HISS predicts that rhombohedral Bi2PoSe2 [R3m] has a calculated E_g^dir of 0.717 eV and a hole effective mass m_h* harmonically averaged over directions of 0.203 m_0. hybrid DFT (HSE06) predicts that the (100) surface of KH2NiPO5 [Pmn21] (8.3 Å film) has a calculated energy gap of 4.36 eV. hybrid DFT (HSE06) gives zirconium on the lanthanum site (Zr_La) in trigonal LaNiO6At [P312] (1-in-6 replacement) (remark: doubtful: it includes the strain energy of another functional's geometry) a ΔE_sub of -0.21 eV. r2SCAN+SOC predicts that a neutral missing hydrogen atom (V_H) in a sheet of LuHCl (24-site supercell) (remark: doubtful) has an E_vac − E_F of 3.71 eV. hybrid DFT (HSE06) gives a neutral missing barium atom (V_Ba) (site 1 of 2) in trigonal Ba3ZrCr2O9 [P-3m1] (30-site supercell) an electronic DOS in a window of about ±0.4 eV centered on the Fermi energy of 0.203 states/eV per atom, a near-E_F spin polarization of 87.23 %, a net spin magnetization integrated over the cell of 6 μ_B and a largest single-site spin moment (m_max) of 2.118 μ_B. DFT (PBEsol) gives tin on the germanium site (Sn_Ge) in chalcopyrite ZnGeAs2 [I-42d] (1-in-8 replacement) a calculated occupied-unoccupied gap of 0.095 eV. AM05 predicts that cobalt on the silicon site (Co_Si) in cubic Fe2Al3Si [Fd-3m] (1-in-4 replacement) (remark: doubtful: it includes the strain energy of another functional's geometry) has a ΔE_sub of 1.95 eV. hybrid DFT (HSE06) predicts that a (100)-oriented surface of tetragonal Pb5SSe3Te [I4mm] (8.7 Å thin film) has a calculated energy gap of 1.46 eV. DFT (PBEsol) gives Nb substituting for Si in CsCl-type RuSi [Pm-3m] (1 in 16) an electronic DOS in a window of about ±0.4 eV centered on the Fermi energy of 0.253 states/eV per atom. AK13 gives triclinic PtTeSeS3 [P-1] a calculated energy gap of 0.65 eV. HSEsol gives cadmium on the palladium site (Cd_Pd) in rhombohedral Pd3AuSn2Sb6 [R-3] (1-in-6 replacement) an electronic DOS in a window of about ±0.4 eV centered on the Fermi energy of 0.371 states/eV per atom. WC predicts that L10 CoPt [P4/mmm] has an electronic DOS in a window of about ±0.4 eV centered on the Fermi energy of 1.179 states/eV per atom, a near-E_F spin polarization of -54.45 % and a largest single-site spin moment (m_max) of 1.833 μ_B. When CoPt (P4/mmm) is measured, the ordered moment is 1.7 μB (for Co, on a powder). DFT (PBEsol) gives a neutral Al vacancy (next to 6 Al, 2 Co, 4 Ni and 2 Ru) in Ru3CoNi2Al6 [Amm2] (24-atom cell, from the pure elements) an E_form of 3.73 eV. DFT (r2SCAN) gives a (100)-oriented surface of tetragonal Co3Pd [I4/mmm] (3.6 Å thin film) an electronic DOS in a window of about ±0.2 eV centered on the Fermi energy of 0.767 states/eV per atom, a near-E_F spin polarization of -62.55 % and a largest single-site spin moment (m_max) of 2.121 μ_B. N12 predicts that Mg substituting for Ta in Ta2Si [I4/mcm] (1 in 16) has an electronic DOS in a window of about ±0.4 eV centered on the Fermi energy of 0.574 states/eV per atom. DFT (r2SCAN) predicts that a neutral magnesium-on-yttrium antisite (Mg_Y) in tetragonal Mg2YSnN [P4/mmm] (30-atom host supercell, chemical potentials taken from the elemental phases) has an E_form of 2.10 eV. HSEsol gives SrFeOsO6 [P312] (remark: doubtful) a largest single-site spin moment (m_max) of 2.372 μ_B. PET-OMat-S (machine-learned potential) gives a neutral As vacancy (site 1 of 3) in Y6PAs5 [C2/m] (36-atom cell, from the pure elements) an E_form of 3.00 eV. SOGGA gives lithium on the magnesium site (Li_Mg) in tetragonal BaMg2Sb2 [I4/mmm] (1-in-18 replacement) a calculated occupied-unoccupied gap of 0.000 eV. DFT (PBEsol) predicts that a (101) slab of BaSr2In3 (slab thickness ca. 8 Å, Miller indices {310} in the underlying cubic lattice, Al substitution at the outermost In positions) has a calculated energy gap of 0.00 eV. hybrid DFT (HSE06) predicts that the neutral carbon interstitial (C_i) in tetragonal Nb2MoSi2 [P4/mbm] (30-site supercell) has an electronic DOS in a window of about ±0.4 eV centered on the Fermi energy of 0.514 states/eV per atom. DFT (r2SCAN) predicts that orthorhombic MgZr3Ir2NiGa2 [Amm2] has a mean atomic volume of 17.1 Å³ per atom. hybrid DFT (HSE06) gives a (100) slab of LaNi2SnP (thickness ≈ 11 Å, indices referred to the ordered cell, Y substituted for the outermost La) an electronic DOS in a window of about ±0.2 eV centered on the Fermi energy of 0.463 states/eV per atom. DFT (r2SCAN) gives BaPbHfNbO6 [F-43m] a formation energy of -2.96 eV/atom.